DFT results

rutile VO2 (P42/mnm) by r2SCAN => computed E_gap 0.00 eV [lab value: VO2 (monoclinic M): band gap = 0.7 eV (approximate, insulating low-temperature phase)]
rhombohedral LaYN2 (R-3m) by DD-r2SCANH with spin-orbit coupling => computed E_gap 1.04 eV
LiZnP (F-43m) by HSE06 => computed E_gap 1.88 eV [lab value: band gap = 2.04 eV (half-Heusler)]
trigonal MgBe2P2 (P-3m1) by HSEsol => computed E_gap 1.24 eV
TlMgVO4 (R3) by HSE06 => computed E_gap 4.40 eV
orthorhombic BaHfSe3 (Pnma) by G0W0 with spin-orbit coupling => computed E_gap 1.37 eV
trigonal CuScS2 (P3m1) by HSE06 with spin-orbit coupling => computed E_gap 1.88 eV [lab value: band gap = 1.8 eV (optical absorption)]
Ru2O5 (C2/c) by r2SCAN => computed E_gap 0.00 eV